r2SCAN+SOC predicts that La2Ru2Al (C2/c) has a heat of formation of -0.4 eV atom⁻¹.

r2SCAN gives Co2PtCu2 (Immm) a lattice constant a of 2.630 Å, a b lattice parameter of 3.580 Å, a c lattice constant of 12.89 Å, a volumetric mass density of 12.04 g cm⁻³, a mean nearest-neighbor separation of 2.475 Å and a minimum nearest-neighbour distance of 2.444 Å.

HSE06 gives a (10-10) slab of CsNiI3 (P6_3/mmc) (d_slab = 6.8 Å) (remark: not the ground state) a maximum local spin moment of 1.569 μ_B.

r2SCAN predicts that a (11-20) slab of ZnBi2O6 (P-31m) (d_slab = 10.9 Å) has an E_surf of 1.0 J/m2.

MACE-MPA-0 (machine-learned potential) predicts that a (1 0 0) slab of KNaGdTaO5 (P4/nmm) (d_slab = 5.6 Å) has an E_surf of 0.7 J/m2.

r2SCAN gives P substituting for Te in ScPd5Te (P4/mmm) (1 in 4) an energy of substitution of -0.5 eV.

TM gives the neutral selenium vacancy (V_Se) (site 2 of 6) in TiHfTaSe6 (P3m1) (supercell size: 36 atoms) an electronic density of states near the Fermi level (within about 0.4 eV) of 0.461 states/eV per atom.

r2SCAN gives P substituting for Pb (site 1 of 2) in Pb3O4 (Pbam) (1 in 12) a b lattice parameter of 9.731 Å, a c lattice constant of 3.391 Å, a ⟨dNN⟩ (dopant site, 6-fold coordination) of 1.757 Å and a relative change in volume per atom of -4.503 %.

MACE-MPA-0 (machine-learned potential) gives MnSn4Te4Se (I4) a Voigt–Reuss–Hill shear modulus of 17.75 GPa, a polycrystalline Young's modulus (Hill) of 46.05 GPa, a C11 of 87.94 GPa, a C12 of 25.96 GPa, a C13 of 13.13 GPa and a C33 of 66.35 GPa.

HISS gives a (11-20) slab of GeSi3C (R-3m) (d_slab = 5.4 Å) a computed VBM–CBM gap of 0.0 eV.

MACE-MPA-0 (machine-learned potential) gives oxygen at the nitrogen position (O_N) (site 1 of 5) in Ga3Al3N5P (Cm) (1/15 substitution) an energy of substitution of -1.6 eV.

PBEsol gives bromine at the sulfur position (Br_S) in a sheet of Mo2SSe2Te (25% Br-doped) (remark: doubtful) a WF of 3.6 eV.

r2SCAN gives a (1 0 0) slab of BaMg2AgSi (I4mm) (d_slab = 6.8 Å) an E_surf of 0.9 J/m2.

r2SCAN predicts that neutral vanadium on the palladium site (site 1 of 2) in VPd4Cu3 (Pmma) (supercell size: 32 atoms) has an electronic density of states near the Fermi level (within about 0.4 eV) of 0.649 states/eV per atom, a spin polarization P close to the Fermi level of 34.18 %, a total spin moment ms of the cell of 10.04 μ_B and a maximum local spin moment of 2.033 μ_B.

r2SCAN gives zirconium at the scandium position (Zr_Sc) in LaScP (I4/mmm) (25% Zr-doped) an electronic density of states near the Fermi level (within about 0.4 eV) of 1.098 states/eV per atom.

As measured, MgMoO4 (C2/m) has an optical gap of 4.97 eV (the energy at which the edge's Urbach tails converge, from 100 to 500 K, by optical absorption, on a single crystal). PBEsol gives arsenic at the molybdenum position (As_Mo) in wolframite-type MgMoO4 (P2/c) (1/4 substitution) a computed max. energy gap near EF of 2.211 eV and a computed E_LUMO − E_HOMO of 0.000 eV.

HSE06 predicts that the (11-20) surface of Co2PdNi (P-6m2) (3.8 Å film) has a magnetization M of 1.4 μB/atom.

optB88-vdW predicts that the neutral titanium vacancy (V_Ti) (next to 8 Ti) in Ti4Rh3 (R-3) (supercell size: 28 atoms) has an electronic density of states near the Fermi level (within about 0.4 eV) of 1.208 states/eV per atom.

r2SCAN+rVV10 gives selenium at the tellurium position (Se_Te) (5-fold site) in TaCoTe2 (P2_1/c) (1/16 substitution) (remark: doubtful: it includes the strain energy of another functional's geometry) an energy of substitution of -0.5 eV.

r2SCAN gives a (11-20) slab of ZnSnSbBi (R3m) (d_slab = 6.8 Å) a mean nearest-neighbor separation of 2.733 Å, an extent of the slab's atomic coordinates along the surface normal of 5.201 Å and a minimum nearest-neighbour distance of 2.662 Å.

PBEsol predicts that the (110) surface of TiCoAgAl (P4mm) (8.0 Å film) has a WF of 4.3 eV.

PBEsol gives the neutral titanium vacancy (V_Ti) (next to 4 Ge and 6 Si) in Ti3TaGe2Si6 (C222) (48-atom cell, chemical potentials of the pure elements) an E_form of 3.6 eV.

HSE06 predicts that the neutral cadmium vacancy (V_Cd) in Mg2CdZnTe4 (I-42m) (supercell size: 32 atoms) (remark: doubtful: the k-mesh, or the interpolation on it, may be too coarse) has a computed max. energy gap near EF of 1.595 eV, a total spin moment ms of the cell of 2 μ_B and a maximum local spin moment of 0.290 μ_B.

PBEsol predicts that LaPtPdAl2 (P4/nmm) has an electronic density of states near the Fermi level (within about 0.2 eV) of 0.786 states/eV per atom, a C11 of 153.6 GPa, a C12 of 87.52 GPa, a C13 of 108.5 GPa, a C33 of 147.8 GPa and a C44 of 30.09 GPa.

HSE06 predicts that chlorine at the selenium position (Cl_Se) in a sheet of HfSe2 (1/32 substitution) (remark: doubtful: the k-mesh, or the interpolation on it, may be too coarse) has a WF of 4.9 eV.

HSE06 predicts that bismuth at the germanium position (Bi_Ge) in chalcopyrite ZnGeP2 (I-42d) (1/16 substitution) (remark: doubtful: it includes the strain energy of another functional's geometry) has an energy of substitution of 2.3 eV.

HSE06 gives the (010) surface of La3ScO6 (Amm2) (4.7 Å film) a mean nearest-neighbor separation of 2.038 Å, an extent of the slab's atomic coordinates along the surface normal of 3.285 Å and a minimum nearest-neighbour distance of 1.857 Å.

PBEsol+D3 predicts that the neutral antimony vacancy (V_Sb) in Cs3Rb2CuSb2 (R-3m) (supercell size: 32 atoms) (remark: doubtful) has a total spin moment ms of the cell of 0.245 μ_B and a maximum local spin moment of 0.025 μ_B.

HSE06 gives a (10-11) slab of Ag4In (R-3m) (d_slab = 7.7 Å) a WF of 4.0 eV.

r2SCAN predicts that BaAgHgGa3 (P63/mmc) has a V/N of 23 Å³/atom.

HSE06 predicts that the neutral nitrogen vacancy (V_N) (next to 1 Al, 3 Sc and 2 Y) in YSc3Al2N6 (C2/m) (supercell size: 36 atoms) has a computed max. energy gap near EF of 0.687 eV and a computed E_LUMO − E_HOMO of 0.000 eV.

LDA gives Fe16Al15Pt (Fm-3m) an electronic density of states near the Fermi level (within about 0.4 eV) of 1.262 states/eV per atom, a spin polarization P close to the Fermi level of -37.99 % and a maximum local spin moment of 0.676 μ_B.